Computed values

compound, space group, observed, method, result
KU2Se6, Immm, "volume = 27.17 Å³/atom (153 K, diffraction)", DFT-r2SCAN, mean atomic volume 27.8 Å³/atom
cesium zinc titanium telluride Cs2ZnTiTe4, I-42m, -, DFT-PBE, net spin moment 0.00 Bohr magnetons per atom
cubic caesium cadmium bromide, -, CsCdBr3 (P63/mmc): optical gap = 4.1 eV (experimental value quoted from earlier work), DFT-HSE06, calculated band gap 1.90 eV
potassium nickel hydride KNiH3, P63/mmc, -, r²SCAN+rVV10, formation enthalpy -0.25 eV/atom
CoNa5O4F2, P-1, -, DFT-HSE06, calculated smallest direct gap 2.72 eV; mass density 2.89 g/cm3
Mg3SbAs, Pnma, -, r²SCAN+rVV10, formation enthalpy -0.62 eV/atom
La3MoN5, I4/mcm, -, DFT-HSE06, calculated band gap 1.48 eV
CaO2 (calcium dioxide), Pa-3, -, DFT-r2SCAN, net spin moment 0.00 Bohr magnetons per atom
Sc-Ir-Ga compound ScIr4Ga3, Im-3m, -, DFT-r2SCAN, mean atomic volume 14.4 Å³/atom
CaPt2Cu3, P6/mmm, -, DFT-r2SCAN, formation enthalpy -0.44 eV/atom
strontium osmium boride SrOs4B4, P42/n, -, DFT-PBE, formation enthalpy -0.23 eV/atom
lithium nickel aluminum oxide Li2NiAlO4, P2/c, -, r²SCAN+U, maximum local magnetic moment 0.97 Bohr magnetons; spontaneous magnetization 0.00 T; energetic preference for ferromagnetism over the lowest-lying alternative ordering -8 meV per magnetic atom
rubidium silver mercury telluride RbAgHgTe2, Pnma, -, r²SCAN+rVV10, compression modulus 32 GPa
RhNaGeO4, P-6, -, r²SCANh, net spin moment 0.00 Bohr magnetons per atom
Ni-Al compound Ni6Al7, R-3m, -, DFT-r2SCAN, net spin moment 0.00 Bohr magnetons per atom
InNbO4 (indium orthoniobate), P2/c, volume = 11.96 Å³/atom (diffraction), DFT-HSE06, mean atomic volume 12.0 Å³/atom